Computed values

- CaB₂O₄ in P2₁, no. 4: HSE06 hybrid DFT calculated minimum direct band gap 8.45 eV
- vanadium oxide VO₂ in Pbca, no. 61: r2SCAN+U E_form -2.46 eV atom⁻¹ [lab value: VO2 (P21/c): formation enthalpy = -713.8 kJ/mol (298 K, Kubaschewski thermochemical tables)]
- lithium oxide Li₂O₂ in C2/m, no. 12: r2SCAN meta-GGA volume 8.8 Å³/atom [lab value: Li2O2 (P63/mmc): volume = 8.47 Å³/atom (diffraction)]
- magnesium gallium aluminum oxide MgGaAlO₄ in Imma, no. 74, (120) slab: r2SCAN meta-GGA VBM depth below vacuum 5.82 eV
- Cu₃Be₂B₆O₁₄ in P4̄3m, no. 215: r2SCAN+U frequency of the lowest-lying optical mode 112 cm⁻¹
- Hg-Sn compound HgSn₄ in P6/mmm, no. 191: r2SCAN meta-GGA E_form 0.11 eV atom⁻¹
- mercury zinc telluride HgZnTe₂ in Pna2₁, no. 33: HSE06 hybrid DFT calculated electronic band gap 1.00 eV
- potassium thallium indium sulfide KTl₆In₇S₁₄ in R3̄, no. 148, temperature: 600, bands: hse06, doping: 19: Boltzmann transport at a constant relaxation time (r2SCAN's bands fitted to HSE06's, with spin-orbit coupling) thermoelectric power from the band structure alone for 10¹⁹ electrons/cm³ at 600 K -390 μV K⁻¹, conductivity mass of electrons (n = 10¹⁹ cm⁻³, T = 600 K) 0.39 mₑ, n-type complexity factor Nv*K* at 600 K and n = 10¹⁹ cm⁻³ 4.3, maximum n-type power factor at 600 K (τ = 10 fs) 31.3 μW/(cm K²), peak thermoelectric power factor (PF) for electrons along the most favorable axis at 600 K with a constant relaxation time of 10 fs 39.2 μW/(cm K²), best-to-worst-axis S²σ ratio at 600 K, at the electron concentration that maximises the best-axis S²σ 1.4
- hafnium nickel arsenide Hf₂NiAs₂ in P6₃/mmc, no. 194: r2SCAN meta-GGA volumetric mass density 11.09 g/cm^3, energy above the convex hull of competing phases 12 meV atom⁻¹, cohesive energy of the solid 5.63 eV atom⁻¹, N(EF) 0.13 per eV per atom
- Li2HfP2 in P-3m1, temperature: 300, grain: 50: Boltzmann equation in PET-MAD, on a structure that the potential relaxed and DFT didn't (remark: without scattering by electrons) MLIP-BTE κl ∥ b at 300 K 9.07 W/(m·K), lattice contribution to the c-axis thermal conductivity at 300 K from Boltzmann transport theory with a machine learning potential (MLP) 5.49 W/(m·K), direction-averaged κL for 50 nm grains at 300 K from the phonon BTE with an MLIP 3.74 W/(m·K)
- beta-In₂Se₃: HSE06 hybrid DFT calculated electronic band gap 0.36 eV [lab value: band gap = 1.42 eV (β, single crystal, extrapolated to 0 K, assuming intrinsic conduction, electrical conductivity)]
- marcasite-type RuAs₂, (110) slab: r2SCAN meta-GGA surface energy γ 1.59 J m⁻²